The (010) surface of CaPdCd (space group Pnma) (8.6 Å film) was studied in r2SCAN+D3(BJ)-ATM, where its work function equals 3.5 eV.
Within r2SCAN+D3(BJ), a 2D sheet of C2N2H5Cl (space group Cmc2_1) (N = 2 layers) (remark: doubtful) is found to have an electron affinity of 2.8 eV.
Within HSE06@PBE, the NaCl(001) surface (slab thickness = 11.2 Å) is found to have a computed band gap of 6.4 eV. When bulk NaCl (Fm-3m) is measured, the band gap is 8.8 eV (single crystal, approximate, from Wannier-Mott exciton series limit).
Within HSE06 hybrid DFT, Rb8Na4BiAs3 (space group Imm2) (remark: doubtful: it includes the strain energy of another functional's geometry) is found to have an energy of mixing from Rb2NaBi and Rb2NaAs in the P63/mmc structure of 8.411 meV/atom.
Within HSE06 hybrid DFT, the ScRu2P2(100) surface (space group I4/mmm) (slab thickness = 6.0 Å) is found to have a work function of 4.5 eV.
Within DFT (PBEsol), the Cl_{Se} defect (site 1 of 2) in Y4ZnSe3 (space group I4/mmm) (substitution level 1/12) is found to have a substitution energy of 0.6 eV.
Y2RhGa3 (space group P63/mmc) was studied in DFT (PBEsol), where its volume equals 18 Å³ per atom.
Within r2SCAN+D3(BJ)-ATM, the Be3ZnO4(100) surface (space group I-42m) (slab thickness = 6.0 Å) is found to have an electron affinity of 6.2 eV.
Within r2SCAN meta-GGA, the neutral V_{N} defect (next to 6 Zr) in ordered Hf0.5Zr1.5N (space group P-3m1) (supercell size: 36 atoms) is found to have a mean outward shift of the defect site's first shell of neighbours of 0.064 Å and a largest shift of a host atom of 0.064 Å.
A thin (100)-oriented layer of Rb2NiSb2 (ca. 7 Å thick, in the ordered crystal's own setting, outermost Sb sites occupied by As) was studied in DFT (PBEsol), where its ionization potential equals 1.9 eV.
Zr4Pt2NiPd (space group Pm) was studied in SevenNet-l3i5 (machine-learned potential), where its shear modulus (Hill average) equals 25.55 GPa, its Young's modulus (Hill average) equals 72.39 GPa, its highest zone-centre vibration of the computed cell equals 210.2 cm⁻¹, its energy of mixing from Zr2PtPd and Zr2PtNi in the Pmn21 structure equals -8.445 meV/atom, its Poisson's ratio (Hill average) equals 0.416 and its longitudinal speed of sound in a polycrystal equals 4.192 km/s.
antifluorite Mg2C was studied in r2SCAN+D3(BJ), where its hole mass (harmonic mean over directions) equals 0.392 m_e.
Within MACE-MPA-0 (machine-learned potential), the neutral v_{Se} defect (site 1 of 3) in a sheet of V2Se3 (30-atom cell, V-rich growth conditions) is found to have a defect formation energy of 1.4 eV.
orthorhombic CaTiO3 (space group Pnma) was studied in r2SCANh, where its computed widest gap near the Fermi level equals 3.649 eV and its computed gap between filled and empty levels equals 3.649 eV. In experiments on CaTiO3 (Pnma), the band gap is 3.5 eV (orthorhombic perovskite).
the La2AlSi(010) surface (space group Pmc2_1) (slab thickness = 18.2 Å) was studied in DFT-LDA, where its work function equals 3.4 eV.
The neutral Co_{V} defect in Ta2V3Co (space group R-3m) (24 atoms per supercell, pure elements as reference) was studied in r2SCAN meta-GGA, where its defect formation energy equals 0.0 eV.
The Al_{Rh} defect in Ba3CaRh2O9 (space group P-3m1) (substitution level 1/4) was studied in r2SCAN meta-GGA, where its density of states within about 0.4 eV of the Fermi level equals 0.308 states/eV per atom, its spin polarisation near the Fermi level equals -79.02 %, its net spin moment of the cell equals 8 μB and its largest spin moment on one atom equals 1.257 μB.
Within TASK, a neutral Re interstitial in Rb2ReBr6 (space group Fm-3m) (36-atom cell) (remark: not the ground state) is found to have a computed widest gap near the Fermi level of 1.833 eV and a computed gap between filled and empty levels of 0.381 eV.
Within HSE06 hybrid DFT, the Ge_{Ti} defect (14-fold site) in omega-phase Ti (substitution level 1/36) is found to have a substitution energy of -0.9 eV.
ZrSnS4 (space group C2/c) was studied in rev-vdW-DF2, where its mean electron mass equals 0.70 electron masses.
Within r2SCAN+SOC, the neutral V_{N} defect (site 2 of 4) in Zr8CN7 (space group P4/mmm) (32 atoms per supercell, pure elements as reference) (remark: doubtful: it includes the strain energy of another functional's geometry) is found to have a defect formation energy of 3.7 eV.
A neutral Al vacancy (site 3 of 3) in MgLa3Al2 (space group P-3m1) (48-atom cell, from the pure elements) was studied in DFT (PBEsol), where its defect formation energy equals 1.5 eV.
Within r2SCAN meta-GGA, the Zn_{Al} defect in AuAl (space group Pnma) (doped with 25% zinc) is found to have a lattice constant a of 6.114 Å, a lattice constant b of 3.505 Å, a lattice constant c of 6.375 Å, a mean distance from the doped site to its 8 nearest neighbours of 2.723 Å and a change in volume per atom of -0.973 %.
Within HSE06 hybrid DFT, the neutral V_{Co} defect (next to 12 Co) in Co4Cu (space group I4/mmm) (supercell size: 25 atoms) (remark: doubtful: the cells may be in different spin or electronic states, so their differences needn't come from the stated change) is found to have a density of states within about 0.4 eV of the Fermi level of 0.271 states/eV per atom, a spin polarisation near the Fermi level of -25.78 %, a net spin moment of the cell of 36.69 μB and a largest spin moment on one atom of 2.136 μB.
ordered PuAs0.75P0.25 (space group Pm-3m) was studied in optPBE-vdW, where its density of states within about 0.4 eV of the Fermi level equals 2.863 states/eV per atom, its spin polarisation near the Fermi level equals 97.81 % and its largest spin moment on one atom equals 4.967 μB.
Within r2SCAN meta-GGA, Rh substituting for Si in ZrSiO4 (space group I41/amd) (25% Rh) is found to have a net spin moment of the cell of 1 μB and a largest spin moment on one atom of 0.506 μB.
Within r2SCAN+D3(BJ), the S_{O} defect in Sr4Bi2O (space group P2_1/m) (substitution level 1/4) is found to have a computed widest gap near the Fermi level of 0.390 eV and a computed gap between filled and empty levels of 0.390 eV.
SbScO3 (space group R3m) was studied in DFT (PBEsol), where its elastic constant C44 equals 23.68 GPa, its Poisson's ratio (Hill average) equals 0.325, its longitudinal speed of sound in a polycrystal equals 5.194 km/s, its transverse speed of sound in a polycrystal equals 2.644 km/s and its elastic Debye temperature equals 361.3 K.
Within r2SCAN meta-GGA, the neutral V_{Al} defect (12-fold site) in CrCoAl5 (space group P4/mmm) (28 atoms per supercell, pure elements as reference) (remark: doubtful: it includes the strain energy of another functional's geometry) is found to have a defect formation energy of 1.4 eV.
The neutral V_{Ni} defect in Rh4Ni (space group I4/mmm) (supercell size: 25 atoms) was studied in HSE03, where its density of states within about 0.4 eV of the Fermi level equals 1.034 states/eV per atom.
Mg4Ga2BiSbN8 (space group Pm) was studied in PET-OMAD-S+D3(BJ) (machine-learned potential), where its transverse speed of sound in a polycrystal equals 3.384 km/s and its elastic Debye temperature equals 478.6 K.
Ca4Fe4P4C3N (space group I4mm) was studied in PET-OMat-S (machine-learned potential), where its transverse speed of sound in a polycrystal equals 3.888 km/s and its elastic Debye temperature equals 531.2 K.